Calculations on the HfCoNiSi₂ (100) surface [I4̄m2, #119] (t_film = 7.5 Å) with PBE yield an average nearest-neighbour interatomic distance of 2.322 Å, a film thickness (nucleus to nucleus) of 6.028 Å and a shortest interatomic contact of 2.201 Å.
With PBEsol, we obtain for the defect stannite zinc gallium sulfide (101) surface (t_film = 14.0 Å) a theoretical electronic band gap of 1.8 eV.
With r2SCAN, we obtain for the (100) surface of CaC2-type LuC2 [I4/mmm] (3.5 Å film) a theoretical electronic band gap of 0.0 eV. In experiments on bulk LuC2 (I4/mmm), the band gap is 0 eV (a metal, no gap).
Calculations on a neutral O vacancy in AuInO2 [R-3m] (28-atom cell) with r²SCAN+rVV10 yield a density of electronic states g(E) within roughly 0.4 eV on either side of the Fermi level of 0.007 states/eV per atom.
With PBEsol, we obtain for the Si₃C₂Ge (112̄0) surface [P3m1, #156] (t_film = 9.8 Å) a density of electronic states g(E) within roughly 0.2 eV on either side of the Fermi level of 0.079 states/eV per atom.
With HSE06@PBE, we obtain for the θ-aluminium oxide (100) surface (t_film = 22.9 Å) a theoretical minimum direct energy gap of 6.351 eV. In the lab, bulk Al2O3 (R-3c) shows a band gap of 8.8 eV.
Calculations on In3Sb2P [I-4m2] with PBE (remark: doubtful) yield a C44 of 24.78 GPa, a Poisson's ratio (Hill) of 0.326, a Vickers hardness (empirical model) of 2.503 GPa, a vL (polycrystal) of 3.518 km/s, a polycrystalline shear wave velocity of 1.787 km/s and a Debye temperature from elastic constants of 185.9 K.
With LAK, we obtain for N substituting for O (site 1 of 4) in Ca2WMoO8 [C2] (12.5% N) a total magnetization of the cell of 1 μB and a maximum local spin moment of 0.552 μB.
Calculations on BaSnZr2O6 [Pmm2] with MACE-MPA-0 (machine-learned potential) yield a V/N of 15 Å³/atom.
With HSE06@PBE, we obtain for V(Si)⁰ in thortveitite-type YDS (33 atoms per supercell) a theoretical largest eigenvalue gap in the neighborhood of the Fermi level of 2.409 eV, a theoretical ε(lowest unoccupied) − ε(highest occupied) of 2.064 eV, a total magnetization of the cell of 2 μB and a maximum local spin moment of 0.595 μB.
Calculations on Mg substituting for Ga (site 1 of 2) in InGa2Al2As5 [Cm] (1 in 6) with PBEsol yield a theoretical largest eigenvalue gap in the neighborhood of the Fermi level of 0.260 eV and a theoretical ε(lowest unoccupied) − ε(highest occupied) of 0.000 eV.
With PBE, we obtain for Ga3PAs2 [Cm] a V/N of 23 Å³/atom.
With PBE, we obtain for the RbTlO (100) surface [P4/nmm, #129] (t_film = 7.6 Å) an EA of 2.8 eV.
With SevenNet-0 (machine-learned potential), we obtain for YInN2 [P4/mmm] a V/N of 14 Å³/atom.
With PBE, we obtain for PbSbAsO₆ [P312, #149] a density of 6.472 g cm⁻³, an average nearest-neighbour interatomic distance of 1.977 Å, a lattice parameter a of 5.186 Å, a c lattice constant of 5.505 Å, a mean separation ⟨d⟩ between antimony and its 6 closest neighbors of 2.017 Å and a mean separation ⟨d⟩ between arsenic and its 6 closest neighbors of 1.884 Å.
With r2SCAN, we obtain for the ZrTiPt₂Si₂ (100) surface [Pmn2₁, #31] (t_film = 7.7 Å) a γ_surf of 2.4 J/m^2.
With SevenNet-0 (machine-learned potential), we obtain for Mn3VIn2B4 [Cm] an ω_max(Γ) of the simulation cell of 779.6 cm-1 and an E_mix (ref. Mn₂InB₂ and V₂InB₂, both Cmmm) of 3.450 meV per atom.
With PBEsol, we obtain for a (100) thin film of Ga₅As₂Sb₃ (≈8-Å-thick layer, film plane {110} in the underlying cubic frame, outermost As exchanged for N) an EA of 4.0 eV.
With r2SCAN, we obtain for TlTiAsSe₅ [P1̄, #2] (remark: doubtful: it includes the strain energy of another functional's geometry) a ΔEf of -0.6 eV/atom.
With PBE, we obtain for V(Ru)⁰ in B2 ruthenium monoaluminide (32 atoms per supercell) a density of electronic states g(E) within roughly 0.4 eV on either side of the Fermi level of 0.736 states/eV per atom.
Calculations on the inverse Heusler Mn₂CoSi (110) surface (t_film = 7.9 Å) with PBE (remark: doubtful) yield a vacuum work function of 4.7 eV.
Calculations on Sn(Ge) in SiGe [Imm2, #44] (sublattice concentration 1/16) with r²SCAN+rVV10 (remark: doubtful: it includes the strain energy of another functional's geometry) yield a substitution energy of 0.4 eV.
Calculations on V(Te)⁰ in trigonal tellurium (27-atom simulation cell, with respect to the elemental phases) with PBE+D3(BJ) (remark: doubtful) yield a formation energy E_f of 0.8 eV. Experimentally, Te (P3121) has a vacancy formation energy of 0.8 eV (single crystal, approximate, from quenched-in acceptor concentration attributed to vacancies, quenching).
With LDA, we obtain for beta-GaS [P63/mmc] an average electron effective mass of 0.59 m_0.
Calculations on Y₂Ga₂AlInN₆ [P1, #1] with PBE yield a static k value of 13.
With PBE, we obtain for the IrNiSi₂ (010) surface [Pmc2₁, #26] (t_film = 12.0 Å) a density of electronic states g(E) within roughly 0.2 eV on either side of the Fermi level of 0.361 states/eV per atom.
With LDA, we obtain for the AuCu₄ (101̄1) surface [R3̄m, #166] (t_film = 6.9 Å) a theoretical electronic band gap of 0.0 eV.
Calculations on HfTaZr₂Fe₈ [P3m1, #156] with PET-OMat-S (machine-learned potential) yield a V/N of 14 Å³/atom.
Calculations on a sheet of 1T-Sc2CCl2 [P-3m1] (1 layer) with r2SCAN yield an EA of 5.0 eV.
With PBEsol, we obtain for the (010) surface of Hf3ZrCN [Amm2] (7.5 Å film) a vacuum work function of 3.5 eV.
Calculations on a sheet of WMo2S6 with HSEsol yield a theoretical electronic band gap of 2.1 eV.
Calculations on the KH₂N (100) surface [P4₂/ncm, #138] (t_film = 5.0 Å) with PBEsol yield an ionisation energy of 3.5 eV.